With r2SCAN, we obtain for hexagonal AlIrU (space group No. 189) a magnetic moment of 0.71 μB/atom. In experiments on it, the saturation moment per atom is 0.32 μB (magnetization).
With r2SCAN-L, we obtain for Ba3Ta2CrO9 (space group P-3m1) a magnetic moment of 0.13 μB/atom.
With PBEsol, we obtain for rhombohedral Bi2FeSrO6 (space group No. 146) (up-up-down magnetic order) a magnetic moment of 0.13 μB/atom.
With OFR2, we obtain for tetragonal Ga3Co4Cr (space group No. 123) a magnetic moment of 0.48 μB/atom. Measurements on CoCr0.25Ga0.75 (alloy) find a saturation moment per atom of 0.35 μB (0 K, quenched, bulk magnetic measurements).
Calculations on tetragonal Pd5Co3 (space group No. 123) with HSE06 yield a magnetic moment of 1.03 μB/atom.
With HSE06, we obtain for CsRb3Gd4O8 (space group R-3m) a magnetic moment of 1.75 μB/atom.
Calculations on tetragonal Mn5B3 (space group No. 140) with r2SCAN yield a magnetic moment of 1.08 μB/atom.
With PBEsol+SOC, we obtain for FePd4In5 (space group P4/mmm) a magnetic moment of 0.18 μB/atom.
With SCAN+rVV10, we obtain for rhombohedral CrMo3N4 (space group No. 166) (remark: doubtful) a magnetic moment of 0.36 μB/atom.
With AM05, we obtain for Ru3Co3Ni2 (space group Immm) a magnetic moment of 0.40 μB/atom.
Calculations on tetragonal EuLi2GeS4 (space group No. 121) (ε_biax = +0.75% in the (100) plane) with M05-2X yield a magnetic moment of 0.88 μB/atom.
With PBEsol, we obtain for tetragonal NiSr2O4 (space group No. 139) (antiferromagnetic order between adjacent (110) planes) a magnetic moment of 0.00 μB/atom.
Calculations on rhombohedral ferric bromide (space group No. 148) with r2SCAN+SOC (remark: not the ground state) yield a magnetic moment of 1.25 μB/atom.
With r2SCAN, we obtain for hexagonal In3Co3Ni2 (space group No. 189) a magnetic moment of 0.67 μB/atom.
Calculations on tetragonal NiK2Cl5 (space group No. 107) (at the lattice parameters of Rb2NiCl5) with HSE06 yield a magnetic moment of 0.12 μB/atom.
With HISS, we obtain for orthorhombic FeScC2 (space group No. 38) (ε_biax = +1.6% in the (001) plane) a magnetic moment of 0.48 μB/atom.